| compound | symmetry | system | theory | volume [Å^3/atom] | experimental value |
|---|---|---|---|---|---|
| InNi2Ga | No. 123 | - | hybrid DFT (HSE06) | 14 | - |
| zinc-blende AlAs | No. 216 | uniaxially strained by -1.5% along [110] | optB88-vdW | 23 | unstrained AlAs (F-43m): volume = 22.67 Å³/atom (diffraction) |
| Sr4AgAu3P2Sb2 | No. 44 | - | DFT (r2SCAN) | 26 | - |
| ScNbO4 | No. 141 | - | PET-OMAD-S (machine-learned potential) | 13 | - |
| Mg2ClI3 | No. 6 | - | r²SCAN+D3(BJ) | 32 | - |
| Sc2CuAgSn2S6 | Cm | - | r²SCAN+rVV10 | 21 | - |
| Fe2CoPd2Ni | No. 99 | - | EAM (force field) | 13 | - |
| Mn2FeGa | P4/mmm | - | DFT (PBEsol) | 12 | - |
| LaAuO3 | R-3c | - | DFT (r2SCAN) | 14 | LaAuO3 (Pbcm): volume = 15.02 Å³/atom (diffraction) |
| In3GaAlP5 | No. 8 | - | DFT (PBEsol) | 23 | - |
| Tl2ICl | No. 38 | -1% (001) biaxial strain | r²SCAN+rVV10 | 34 | - |
| NbPd4 | I4/m | -1.5% biaxial strain in the (001) plane | AM05 | 15 | - |